With OFR2, we obtain for Sc$_4$GaN$_5$ (Immm) a formation energy of -1.75 eV atom⁻¹.
With rVV10, we obtain for CaPb$_2$Br$_5$Cl (Cm) a V/N of 32.9 Å³ per atom.
Calculations on AlInV$_2$O$_8$ (C2/m) with PET-OMAD-S+D3(BJ) (machine-learned potential) yield an aggregate shear-wave velocity V$_S$ of 3.429 km s⁻¹ and a θ$_D$^el of 498.0 K.
With GGA-PBEsol, we obtain for Hf$_2$Ti$_2$N$_4$SO (Amm2) a directionally averaged hole effective mass (harmonic mean) of 0.596 m_e and a highest phonon frequency at q = 0 for the cell used in the calculation of 837.2 cm^-1.
With SevenNet-l3i5 (machine-learned potential), we obtain for PbMg$_5$Se$_6$ (C2/m) a Hill shear modulus of 30.96 GPa, a polycrystalline Young's modulus (Hill) of 78.75 GPa, a ν$_H$ of 0.272, a polycrystalline P-wave velocity of 4.473 km s⁻¹, an aggregate shear-wave velocity V$_S$ of 2.504 km s⁻¹ and a θ$_D$^el of 294.0 K.
Calculations on HfSSe (P3m1) with r²SCAN+D3(BJ) yield a V/N of 23.8 Å³ per atom.
With PET-OMat-S+D3(BJ) (machine-learned potential), we obtain for CdI2-type SnSe$_2$ (+4.5% axial strain in the [11$\bar{2}$0] direction) (remark: doubtful: it relaxed to a cell whose proportions differ from the given one's by over 8%) a softest optical mode frequency at q = 0 (negative if unstable) of 127.8 cm^-1, a mean κ$_{lat}$ (T = 300 K) of 4.537 W/m·K, a basal-plane (⊥ c) lattice thermal conductivity at T = 300 K of 6.194 W/m·K, a lattice thermal conductivity in the c direction at 300 K of 1.222 W/m·K and a directionally averaged lattice thermal conductivity at 300 K without isotope scattering of 4.621 W/m·K. When unstrained SnSe2 (P-3m1) is measured, the thermal conductivity is 6.9 W/(m K) (single crystal, in the basal plane, 300 K, laser flash) and the thermal conductivity is 0.9 W/(m K) (single crystal, along c, 300 K, laser flash).
With PET-MAD-S 1.6 (machine-learned potential), we obtain for TiSiC$_2$ (P$\bar{4}$m2) a softest optical mode frequency at q = 0 (negative if unstable) of 294.5 cm^-1.
Calculations on wurtzite InN (P63mc) (+3.6% shear strain between [1-100] and [11-20]) with PBEsol on HSE06 bands + spin-orbit coupling (remark: doubtful) yield a hole mobility μ$_h$ at 300 K (averaged over directions) of 113.7 cm2/V·s. In the lab, unstrained InN (wurtzite, P63mc) shows a hole mobility of 30 cm²/(V s) (300 K).
Calculations on AgAuICl (Cm) with WC yield an effective mass of electrons of 0.41 m_e.
With EV93, we obtain for Cs$_2$SiAs$_2$ (Ibam) a mean electronic dielectric constant ε$_∞$ of 5.578 and a zero-frequency electronic refractive index (directional average) of 2.362.
With GGA-PBEsol, we obtain for TaMoIr$_2$ (Cmmm) an aggregate shear-wave velocity V$_S$ of 2.941 km s⁻¹ and a θ$_D$^el of 395.3 K.
With r²SCAN, we obtain for YbIn$_2$Sb$_2$ (P$\bar{3}$m1) (remark: doubtful) a density of states within about 0.2 eV of the Fermi energy of 1.213 states/eV per atom.
With GGA-PBEsol, we obtain for Ag4Cu3AuSb4 (I-42m) a density of states within about 0.4 eV of the Fermi energy of 0.304 states/eV per atom, a Hill shear modulus of 18.76 GPa, a polycrystalline Young's modulus (Hill) of 52.83 GPa, a highest phonon frequency at q = 0 for the cell used in the calculation of 176.2 cm^-1, an enthalpy of mixing ΔH$_{mix}$ from the P4/nmm end members AgCuSb and AgAuSb of 4.699 meV/atom and a ν$_H$ of 0.408.
With rMS-RPBEl, we obtain for K2AsBr5 (C2, No. 5) (remark: doubtful) a directionally averaged hole effective mass (harmonic mean) of 2.031 m_e.
Calculations on RbH (R3m) (cell parameters taken from CsH) with r²SCAN yield a static dielectric constant κ of 11.3.
With rev-vdW-DF2, we obtain for ScRuPtSn (I$\bar{4}$m2) a density of states within about 0.2 eV of the Fermi energy of 0.281 states/eV per atom and an average Fermi velocity of 7.119 10⁵ m/s.
Calculations on Li$_2$TlAsO$_4$ (I$\bar{4}$2m) with r²SCAN+rVV10 yield an effective mass of electrons of 0.75 m_e.
Calculations on cubic Fe$_3$O$_4$ (+3% axial strain in the [001] direction) with r²SCAN+rVV10 yield a magnetization M of 2.00 Bohr magnetons per atom. When unstrained Fe3O4 (inverse spinel, Fd-3m) is measured, the saturation moment per atom is 0.586 μB (low temperature).
Calculations on K$_3$RbGe$_2$As$_4$ (Cm) with HSE yield a lattice parameter a of 15.29 Å, a length of lattice vector b of 6.602 Å, a lattice parameter c of 7.151 Å, a density of 3.365 g/cc, a mean distance to the closest neighbouring atom of 2.862 Å and a conventional unit-cell parameter β of 117.7 °.
Calculations on Cu$_2$GeSe$_2$Te (Imm2) with LDA yield a V/N of 22.2 Å³ per atom.
With GGA-PBEsol, we obtain for GaBiO$_4$ (Cmmm) (sheared by +2.25% between the [100] and [001] axes) (remark: doubtful) a softest optical mode frequency at q = 0 (negative if unstable) of 88.19 cm^-1.
Calculations on Au$_2$Br$_3$Cl (Pm) (under 4 GPa pressure) with r²SCAN+rVV10 (remark: doubtful) yield a density of states within about 0.2 eV of the Fermi energy of 0.537 states/eV per atom.
Calculations on Cs$_2$Ag$_2$ThS$_4$ (C2/m) with r²SCAN yield a V/N of 28.3 Å³ per atom.